Simulation summary

We ran WC on Zn4Se2TeS(100) surface (I-42m) (14.2 Å thin film) and found that its calculated band gap is 0.71 eV. When a two-dimensional crystal of MoSeTe (P-3m1) (2-layer) is calculated with optB88-vdW, the calculated band gap is 1.10 eV. When Al5P2As3 (I-4m2) is calculated with HSE06 hybrid DFT, the calculated band gap is 2.11 eV. Measurements on bulk RuAl2 (Fddd) find a band gap of 0.3 eV (polycrystal, 95% dense, Arrhenius fit of resistivity above 500 K). We ran DFT (PBE) on RuAl2(111) surface (Fm-3m) (13.3 Å thin film) and found that its calculated band gap is 0.00 eV. In experiments on AlN (P63mc), the band gap is 6.2 eV (wurtzite, 300 K, direct). We ran GW (G₀W₀@PBE) on 2H-AlN and found that its calculated band gap is 5.81 eV. We ran r2SCAN meta-GGA on the (010) surface of ScZrGa2Ge2 (Amm2) (7.7 Å film) and found that its calculated band gap is 0.00 eV. When a two-dimensional crystal of MoWTe4 (Pmma) (2-layer) is calculated with rSCAN, the calculated band gap is 1.07 eV. We ran HSE06@PBE on AlGa4P2Sb3 (P1) and found that its calculated band gap is 1.01 eV. In the lab, AlAs (F-43m) shows a band gap of 2.16 eV (approximate). We ran DFT (PBEsol) on cubic AlAs and found that its calculated band gap is 1.34 eV. In experiments on GaAlO3 (alloy, R-3c), the band gap is 6.45 eV (film, XPS energy-loss onset). When the (0001) surface of GaAlO3 (R-3) (8.9 Å film) is calculated with DFT (PBE), the calculated band gap is 3.52 eV. Measurements on CdTe (P63mc) find a band gap of 1.47 eV (film, UV-Vis absorption). When hexagonal CdTe(10-10) surface (7.9 Å thin film) is calculated with DFT (PBEsol), the calculated band gap is 1.40 eV. When a two-dimensional crystal of CdGeBr6 (R3) (1-layer slab) is calculated with HSE06@PBE, the calculated band gap is 2.61 eV. Experiment gives AgCl (Fm-3m) a band gap of 3.25 eV (4.2 K, optical absorption). When rock salt AgCl is calculated with DFT-LDA, the calculated band gap is 0.52 eV. When the (001) surface of α-MgH2 (P42/mnm) (15.0 Å film) is calculated with r2SCAN meta-GGA, the calculated band gap is 3.98 eV. Experiment gives bulk MgO (rock-salt, Fm-3m) a band gap of 7.8 eV (approximate). When a (001)-oriented surface of periclase (MgO) (12.6 Å thin film) is calculated with WC, the calculated band gap is 3.87 eV. We ran DFT (PBE) on ScGaO3 (R32) and found that its calculated band gap is 3.90 eV. When Ag4BrClI2 (I4mm) is calculated with r²SCAN+D3(BJ), the calculated band gap is 1.46 eV. When W2TiZrN2(010) surface (Amm2) (14.1 Å thin film) is calculated with DFT (PBE), the calculated band gap is 0.00 eV. We ran DFT (PBEsol) on Ag5Eu (P6/mmm) and found that its calculated band gap is 0.00 eV. We ran r2SCAN meta-GGA on CuAgZr4(100) surface (C2/m) (11.4 Å thin film) and found that its calculated band gap is 0.00 eV. When Ga2BSbAs2(11-20) surface (P3m1) (9.7 Å thin film) is calculated with HSEsol, the calculated band gap is 1.15 eV. When SnHf2GeO8 (Immm) is calculated with HSE06@PBE, the calculated band gap is 3.60 eV. In the lab, bulk ZrGeTe (tetragonal ZrSiS-type (PbFCl-type), P4/nmm) shows a band gap of 0 eV (metallic, no gap). When the (100) surface of ZrGeTe (P4/nmm) (7.8 Å film) is calculated with DFT (PBEsol), the calculated band gap is 0.00 eV. When the (010) surface of PtNiSi2 (Pmc21) (11.7 Å film) is calculated with DFT (PBE), the calculated band gap is 0.00 eV. As measured, bulk NaCl (Fm-3m) has an optical gap of 7.9 eV (lowest absorption peak). We ran HSE06@PBE on rock salt NaCl(110) surface (16.1 Å thin film) and found that its calculated band gap is 5.61 eV. Experimentally, bulk Si (diamond structure, Fd-3m) has a band gap of 1.12 eV. We ran HSEsol on diamond cubic Si(111) surface (H-passivated thin film, t = 9.5 Å) and found that its calculated band gap is 1.73 eV. When MnFeCo2 (P4/mmm) is calculated with r2SCAN meta-GGA, the calculated band gap is 0.00 eV. We ran HSE03 on Pb4S3Se(11-20) surface (R-3m) (10.5 Å thin film) and found that its calculated band gap is 0.33 eV. In the lab, PdK2Cl4 (P4/mmm) shows an optical gap of 1.83 eV (single crystal, 8 K, optical absorption). We ran GW (G₀W₀@PBE) on PdK2Cl4 (P4/mmm) and found that its calculated band gap is 3.98 eV. As measured, ZnS (P63mc) has a band gap of 3.85 eV (4H). When 4H-ZnS is calculated with SCAN, the calculated band gap is 2.56 eV. When VTiGe2Si2(100) surface (C2) (8.3 Å thin film) is calculated with DFT (PBEsol), the calculated band gap is 0.00 eV. In experiments on CaF2 (Fm-3m), the band gap is 12.5 eV. We ran HSE06 hybrid DFT on alpha-CaF2 and found that its calculated band gap is 9.49 eV.